LiAgPbSe2 in P2/c, no. 13 by PBEsol => mean electron mass 0.27 m_e
Pb4SnS5 in R-3m, no. 166 by GW (G0W0@r2SCAN) => calculated band gap 0.43 eV; vs measured: Pb0.8Sn0.2S (alloy, Pnma): band gap = 1.22 eV (295 K, diffuse reflectance)
WVPd4 in P4/mmm by PET-OMat-S (machine-learned potential) => shear modulus (Hill average) 76.19 GPa, Young's modulus (Hill average) 200.4 GPa, elastic constant C11 329.2 GPa, elastic constant C12 76.01 GPa, elastic constant C13 138.7 GPa, elastic constant C33 262.2 GPa
MoAsP in Pca21, no. 29, ε_biax = +2% in the (001) plane by r²SCAN => volume 16.3 Å³/atom
CuCd2GaTe4 in I-42m, no. 121 by r²SCAN => shear modulus (Hill average) 19.04 GPa, Young's modulus (Hill average) 50.12 GPa, elastic constant C11 60.32 GPa, elastic constant C12 36.43 GPa, elastic constant C13 37.86 GPa
V6PdGa in Pm-3 by PBEsol => volume 13.4 Å³/atom
Hf4Co2Cu in R-3m, no. 166, ε_[0001] = -1.2%, uniaxial by PET-MAD-S 1.6 (machine-learned potential) => volume 17.3 Å³/atom
HfZr2CoNi2Al3 in Amm2, no. 38 by PBEsol+DMFT => largest lasting moment of a d shell in the paramagnet 0.136 μB, largest instantaneous moment of a d shell 1.358 μB, mass enhancement of the quasiparticles 1.124
TiWPd2Si2 in P21/m, no. 11 by PET-OMat-S (machine-learned potential) => energy of formation -0.54 eV/atom
SnVS3Se in Pm, no. 6 by LDA => calculated band gap 0.00 eV
Mg2Zn3Te5 in Imm2, no. 44 by SCAN => calculated smallest direct gap 1.931 eV
FeCoIn in I4mm, no. 107 by RPA@PBEsol (remark: doubtful: it includes the strain energy of another functional's geometry) => energy of formation 0.06 eV/atom